Within rSCAN, S (Pm-3m) (remark: doubtful) is found to have an average electron speed at the Fermi level of 15.51 10⁵ m/s.

zincblende MnN (under biaxial strain of +1% in the (110) plane) was studied in DFT-PBEsol, where its average electron speed at the Fermi level equals 1.423 10⁵ m/s, its strain energy equals 0.788 meV atom⁻¹ and its direction-averaged in-plane stress σ$_{ip}$ (positive for tension) equals 1.254 GPa.

Within DFT-PBE, Co2FeAl (Fm-3m) (on the lattice of Co2FeSi) is found to have an average electron speed at the Fermi level of 6.247 10⁵ m/s, a largest local magnetic moment (spin contribution) of 2.701 Bohr magnetons, a direction-averaged Drude plasma frequency of 5.373 eV and a directionally averaged resistivity–mean free path product of 12.50 10⁻¹⁶ Ω m². As measured, CoFe0.5Al0.5 (Pm-3m) has an ordered moment of 2.68 μB (film, 10 nm, for Fe, 300 K, XMCD sum rules).

Within DFT-PBE, α-Co (P6$_3$/mmc) (remark: doubtful) is found to have an average electron speed at the Fermi level of 3.490 10⁵ m/s.

Within DFT-PBEsol, α-Ta2C (P-3m1) (+1% biaxial strain in the (0001) plane) (remark: doubtful) is found to have an average electron speed at the Fermi level of 4.009 10⁵ m/s.

Within TPSS, Mn$_2$SeTe (R3m) (remark: not the ground state) is found to have an average electron speed at the Fermi level of 1.617 10⁵ m/s and a largest local magnetic moment (spin contribution) of 4.447 Bohr magnetons.

NiBNP (P$\bar{6}$m2) was studied in DFT-r2SCAN (remark: doubtful), where its average electron speed at the Fermi level equals 2.974 10⁵ m/s.

Within DFT-r2SCAN, MgPb (Pmma) (under biaxial strain of +3% in the (001) plane) (remark: doubtful) is found to have an average electron speed at the Fermi level of 11.25 10⁵ m/s and a strain energy of 7.827 meV atom⁻¹.

epsilon-TiH$_2$ (I4/mmm) was studied in DFT-PBEsol (remark: doubtful), where its average electron speed at the Fermi level equals 2.405 10⁵ m/s.

Within DFT (LDA), Ni2NCl (P-4m2) is found to have an average electron speed at the Fermi level of 1.533 10⁵ m/s.

Al$_2$CoNi (P4/mmm) was studied in DFT (LDA) (remark: doubtful), where its average electron speed at the Fermi level equals 3.713 10⁵ m/s.

Within DFT-r2SCAN, L12 FeNi$_3$ (Pm$\bar{3}$m) (uniaxially strained by +1% along [001]) (remark: doubtful) is found to have an average electron speed at the Fermi level of 3.858 10⁵ m/s.

Within DFT-PBEsol, hexagonal close-packed Ir (external pressure of 10 GPa) (remark: doubtful) is found to have an average electron speed at the Fermi level of 5.611 10⁵ m/s.

Within DFT-PBEsol, SnPb (Fm$\bar{3}$m) (remark: doubtful) is found to have an average electron speed at the Fermi level of 14.73 10⁵ m/s.

Within DFT-PBEsol, CuSiSb2 (P4/mmm) (remark: doubtful) is found to have an average electron speed at the Fermi level of 10.03 10⁵ m/s.

Within DFT-PBEsol, PtAu (P-6m2) (+2.25% biaxial strain in the (0001) plane) is found to have an average electron speed at the Fermi level of 6.233 10⁵ m/s and a direction-averaged in-plane stress σ$_{ip}$ (positive for tension) of 7.158 GPa.

CoPtAgAl (F$\bar{4}$3m) was studied in DFT-r2SCAN, where its average electron speed at the Fermi level equals 8.108 10⁵ m/s and its spin polarization near the Fermi level equals -25.65 %.

Within RPBE, MnFeAuAl (F$\bar{4}$3m) is found to have an average electron speed at the Fermi level of 4.793 10⁵ m/s and a largest local magnetic moment (spin contribution) of 3.276 Bohr magnetons.

Ga$_3$Li (Pm$\bar{3}$m) (under biaxial strain of -2.4% in the (111) plane) was studied in DFT-r2SCAN (remark: doubtful), where its average electron speed at the Fermi level equals 13.12 10⁵ m/s.

NiCu (P$\bar{6}$m2) was studied in RPBE, where its average electron speed at the Fermi level equals 3.443 10⁵ m/s.

Heusler FeCo$_2$Ge (Fm$\bar{3}$m) was studied in DFT (LDA), where its average electron speed at the Fermi level equals 2.496 10⁵ m/s and its largest local magnetic moment (spin contribution) equals 2.756 Bohr magnetons.

Within revTPSS, B2 CoAl (Pm$\bar{3}$m) (external pressure of 10 GPa) (remark: doubtful) is found to have an average electron speed at the Fermi level of 3.115 10⁵ m/s.

δ-TaN was studied in revPBE, where its average electron speed at the Fermi level equals 9.880 10⁵ m/s.

Li2LaAl (Fm-3m) was studied in RPBE+D3 (remark: doubtful), where its average electron speed at the Fermi level equals 3.553 10⁵ m/s.

L12 LaPb3 (Pm-3m) was studied in RPBE (remark: doubtful), where its average electron speed at the Fermi level equals 4.896 10⁵ m/s.

Ru$_2$PtNi (P3m1) (under biaxial strain of -1.5% in the (0001) plane) was studied in DFT (LDA), where its average electron speed at the Fermi level equals 3.237 10⁵ m/s.

Within DFT (LDA), SnGeN2 (P-6m2) (on the lattice of ZnGeN2) (remark: doubtful) is found to have an average electron speed at the Fermi level of 5.026 10⁵ m/s.

ZrN (P63/mmc) was studied in AM05 (remark: doubtful), where its average electron speed at the Fermi level equals 4.759 10⁵ m/s.

Within DFT-PBEsol, HfVN$_2$ (P$\bar{6}$m2) (remark: doubtful) is found to have an average electron speed at the Fermi level of 3.330 10⁵ m/s.

BiBPAs (R3m) was studied in DFT-PBE (remark: doubtful), where its average electron speed at the Fermi level equals 5.850 10⁵ m/s.

HfZrN$_2$ (P$\bar{6}$m2) (uniaxially strained by +3.6% along [0001]) was studied in vdW-DF-C09 (remark: doubtful), where its average electron speed at the Fermi level equals 5.641 10⁵ m/s.

L12 AuAg$_3$ (Pm$\bar{3}$m) (fixed MgAg$_3$ cell) was studied in PBE+SOC (remark: doubtful), where its average electron speed at the Fermi level equals 10.22 10⁵ m/s.